First-principles data

GGA-PBEsol predicts that Sn$_{5}$Ge$_{2}$Si$_{3}$ (R3m, #160) has a V/N of 27.6 A^3/atom.

HISS predicts that WMoRu$_{3}$Rh$_{3}$ (Amm2, #38) has a V/N of 13.6 A^3/atom.

PET-OMat-S+D3(BJ) (machine-learned potential) gives ScI$_{3}$ (R$\bar{3}$, #148) ((0001) biaxial strain, ε = -3%) a V/N of 35.4 A^3/atom.

GGA-PBEsol predicts that Sn$_{5}$Si$_{3}$ (Amm2, #38) has a V/N of 28.7 A^3/atom.

SG4 predicts that AlW$_{4}$ (I4/m, #87) has a V/N of 15.5 A^3/atom.

GGA-PBEsol predicts that ScCo$_{3}$B$_{2}$ (P6/mmm, #191) (ε_[11$\bar{2}$0] = +2%, uniaxial) has a V/N of 10.0 A^3/atom. Experiment gives unstrained ScCo3B2 (P6/mmm) a volume of 10.23 Å³/atom (diffraction).

r²SCAN+D3(BJ) gives ZrTe2 (R-3m) (-1% biaxial strain in the (0001) plane) a V/N of 31.5 A^3/atom.

HSEsol gives rhombohedral Sb (R$\bar{3}$m, #166) a V/N of 29.6 A^3/atom. In experiments on it, the volume is 30.14 Å³/atom (diffraction).

revTPSS gives CuIn$_{2}$PSe$_{2}$ (I$\bar{4}$m2, #119) (at 8 GPa) a V/N of 22.6 A^3/atom.

MACE-MPA-0 (machine-learned potential) predicts that quaternary Heusler MnCoNiSn (F$\bar{4}$3m, #216) ((001) biaxial strain, ε = +1%) has a V/N of 13.8 A^3/atom.

DFT-LDA predicts that ThNBr (P4/nmm) (-1% biaxial strain in the (001) plane) (remark: doubtful: it relaxed to a cell whose proportions differ from the given one's by over 8%) has a V/N of 19.9 A^3/atom.

r2SCAN meta-GGA gives BaSbAsBi (Cm, #8) a V/N of 34.8 A^3/atom.